Simulation summary

Crystal; Symmetry; Case; Method; Mean atomic volume [A^3/atom]; expt.
elpasolite Cs₂KGaF₆; -; -; HSE06 hybrid DFT; 19; -
Sn2SiS2Se4; P3m1; at 2 GPa; HSE06+D3; 22; -
Ge1 Ni2 Si5 Sr2; Amm2, No. 38; at 4 GPa; MACE-MPA-0 (machine-learned potential); 17; -
Mg1 Se2 Te3 Zn4; R3m, No. 160; -; PET-OMat-S (machine-learned potential); 28; -
Ca1 In2 O4; Cmcm, No. 63; -; DFT-LDA; 12; -
chalcopyrite CuAlS₂; -; -; r2SCAN meta-GGA; 18; volume 18.38 Å³/atom (diffraction)
Au1 Ga1 Ti1 Zn1; Pmmm, No. 47; -; r2SCAN meta-GGA; 16; -
IrNi2GaB; P4/mmm; -; OFR2; 12; -
Br1 Cd2 Cl1 F4 Rb2; I4mm, No. 107; at 2 GPa; MACE-MPA-0+D3(BJ) (machine-learned potential); 22; -
Pt1 Ru1 Sc1 Zr1; F4̄3m, No. 216; biaxially strained by +2% in the (001) plane; r2SCAN meta-GGA; 18; -
Hf1 Mo1 Se4; C2/m, No. 12; -; r2SCAN+rVV10; 24; -
ordered SnSe₀.₇₅S₁.₂₅; Cm, No. 8; -; rVV10; 25; -
Pb2Cd2SSe3; Pm; -; optPBE-vdW; 26; -
ordered WSi₀.₅Ge₀.₅; Cmmm, No. 65; -; r2SCAN-L; 15; -
Fe2 Ge1 S4; I4̄2m, No. 121; -; r2SCAN meta-GGA; 21; -
ordered HgS₀.₂₅Se₀.₇₅; R3m, No. 160; -; DFT (PBEsol); 28; -